Calculated properties

TaSiGe2 (P3m1, no. 156) was studied in PET-MAD-S 1.6 (machine-learned potential) (remark: without LO-TO splitting), where its maximum zone-center phonon frequency (no LO-TO splitting) equals 405 cm-1.
HfMoS2Te2 (P3m1, no. 156) was studied in rev-vdW-DF2, where its a-axis length equals 3.492 Å, its c-axis length equals 13.24 Å, its mass density equals 7.052 g/cc, its nearest-neighbor distance averaged over all atoms equals 2.596 Å, its min. Hf–1NN distance equals 2.495 Å and its longest Hf bond length in the first coordination shell equals 2.495 Å.
cubic K2SnBr6 (Fm-3m) (+1.6% biaxial strain in the (001) plane, other dimensions held) was studied in r2SCAN, where its nearest-neighbor distance averaged over all atoms equals 2.881 Å, its min. Br–1NN distance equals 2.617 Å and its longest Br bond length in the first coordination shell equals 2.625 Å.
RbKAu2 (Fm-3m, no. 225) (at 4 GPa) was studied in optB88-vdW, where its minimum optical phonon frequency ω_min at the Γ point (imaginary modes negative) equals 50.60 cm-1.
Within MACE-MPA-0 (machine-learned potential), TaNiGe (P4/nmm, no. 129) is found to have a second-order elastic constant C11 of 136.1 GPa, a second-order elastic constant C12 of 144.6 GPa, a second-order elastic constant C13 of 124.7 GPa, a second-order elastic constant C33 of 299.0 GPa and a second-order elastic constant C44 of -33.15 GPa.
Within TPSS, YScCoNi (Pmc21, no. 26) is found to have a near-Fermi-level density of states (DOS, window half-width ≈ 0.2 eV) of 0.840 states/eV per atom.
Within r2SCAN, Ge4S2SeTe (Pm, no. 6) is found to have an average electron effective mass of 0.32 mₑ.
MnSe (R-3m, no. 166) was studied in BLYP, where its highest spin moment of any atom equals 4.287 μ_B.
Hf2RuNi (P4/mmm, no. 123) (under biaxial strain of +2% in the (001) plane, other dimensions fixed) was studied in PBEsol, where its nearest-neighbor distance averaged over all atoms equals 2.781 Å, its min. Ru–1NN distance equals 2.800 Å and its longest Ru bond length in the first coordination shell equals 2.800 Å.
Experimentally, CdS (F-43m) has a highest zone-centre phonon of 246 cm⁻¹ (film, 4.1 nm, 100 K, in situ resonant Raman). Within PBEsol, hawleyite (CdS) (remark: without LO-TO splitting) is found to have a maximum zone-center phonon frequency (no LO-TO splitting) of 235 cm-1.
cinnabar-type CdTe (P3121, no. 152) (under biaxial strain of +1.5% in the (0001) plane, other dimensions fixed) was studied in PBE, where its nearest-neighbor distance averaged over all atoms equals 2.910 Å, its min. Te–1NN distance equals 2.910 Å and its longest Te bond length in the first coordination shell equals 2.917 Å.
ilmenite-type ZnSnO3 (R-3) was studied in PET-OMat-S (machine-learned potential), where its average volume per atom equals 11.9 Å^3/atom.